HSE06 predicts that In2CuS3I in P1 has a mean atomic volume of 27.3 Å³ per atom.

r2SCAN predicts that GaPd2Dy in Pnma has a mean atomic volume of 18.1 Å³ per atom.

r2SCAN predicts that Ba3Sc2F12 in P4/mbm has a mean atomic volume of 14.8 Å³ per atom.

r2SCAN predicts that ZnCd2Ca in Cmcm has a mean atomic volume of 22.4 Å³ per atom.

r²SCAN+rVV10 predicts that CdAg4Ge2S7 in Cc has a mean atomic volume of 22.2 Å³ per atom. Measurements on it find a volume of 22.37 Å³/atom (diffraction).

r²SCAN+rVV10 gives Cd3BeTe4 in P-43m a mean atomic volume of 31.2 Å³ per atom.

r2SCAN gives Ba2SnAs2O8 in R-3m a mean atomic volume of 15.3 Å³ per atom.

optB86b-vdW gives CuBa4 in C2/m a mean atomic volume of 47.1 Å³ per atom.

r2SCAN predicts that TiNi2Cu in Pmmn has a mean atomic volume of 11.8 Å³ per atom.

r²SCAN+rVV10 gives In2BaSb4 in Pnma a mean atomic volume of 32.6 Å³ per atom.

r2SCAN predicts that SrPd5Sn3 in Cmcm has a mean atomic volume of 21.2 Å³ per atom.

r²SCAN+rVV10 predicts that Na3GdI3Cl3 in R3 has a mean atomic volume of 31.4 Å³ per atom.